Calculated properties

CuSnO2 (P4mm, No. 99), ultrathin sheet, 3 layers
functional: PBE+D3(BJ)
remark: doubtful
WF: 5.07 eV

rock-salt zirconium nitride (001) surface, 4.6 Å film
functional: LDA
WF: 2.95 eV
observed: ZrN (Fm-3m): work function 3.9 eV

Cu2Al3 (001) surface (Immm, No. 71), 13.9 Å film
functional: LDA
WF: 4.20 eV

niobium arsenide (100) surface (I4_1md, No. 109), 6.9 Å film
functional: GGA-PBEsol
WF: 4.65 eV

WS2, Cl substituting for S in a sheet, 1 in 24
functional: RPBE
remark: doubtful
WF: 3.83 eV

1T-lithium titanium disulfide (10-10) surface, 8.8 Å film
functional: GGA-PBEsol
WF: 4.77 eV

TaWSe4 (C2/m), sheet, 2 layers
functional: PBE+D3(BJ)
WF: 5.33 eV

PdCo2 (P-3m1), (10-10) surface, 9.1 Å film
functional: GGA-PBE
WF: 4.65 eV

HfTiSe4, ultrathin sheet
functional: GGA-PBE
remark: doubtful
WF: 5.26 eV

Cs2GeCS (P-6m2), (11-20) surface, 7.1 Å film
functional: GGA-PBEsol
WF: 3.60 eV

LaIn3 (111) surface (Pm-3m, No. 221), 10.9 Å film
functional: LDA
WF: 3.81 eV

NbSTe (R3m), sheet, 4 layers
functional: PBE+D3(BJ)
remark: doubtful
WF: 4.92 eV

Pb3SiC2, sheet
functional: LDA
remark: doubtful
WF: 5.03 eV

Na2Au (101) surface (I4/mcm, No. 140), 6.6 Å film
functional: GGA-PBEsol
WF: 2.73 eV

graphite (C) (P63/mmc), sheet, 3 layers
functional: optB88-vdW
remark: doubtful
WF: 4.42 eV
observed: C (graphene, P63/mmc): work function 4.46 eV (monolayer, threshold X-PEEM)

MgSc2Al, (110) film, about 7 Å thick, with Ag for the outermost Mg
functional: GGA-PBE
WF: 3.84 eV

HfNbAl6 (C2/m), (010) surface, 5.8 Å film
functional: GGA-PBE
WF: 4.30 eV

hcp Ru (P63/mmc), (0001) surface, 8.5 Å film
functional: GGA-PBEsol
WF: 5.16 eV
observed: work function 5.4 eV (hcp, single crystal, (0001) face)

TlGaSeTe (P-3m1, No. 164), ultrathin sheet, 3 layers
functional: PBE+D3(BJ)
remark: doubtful
WF: 4.76 eV

NbW (010) surface (Cmme, No. 67), 9.1 Å film
functional: GGA-PBE
WF: 4.59 eV

B2 GaCo (110) surface, 8.2 Å film
functional: GGA-PBE
WF: 4.83 eV

CuRu3 (111) surface (Pm-3m, No. 221), 8.6 Å film
functional: GGA-PBEsol
WF: 5.17 eV

Ru2GeSi (P21), (001) surface, 14.5 Å film
functional: LDA
WF: 4.83 eV

TaS2 (R-3m), sheet, 4 layers
functional: LDA
WF: 5.38 eV
observed: TaS2 (P63/mmc): work function 5.6 eV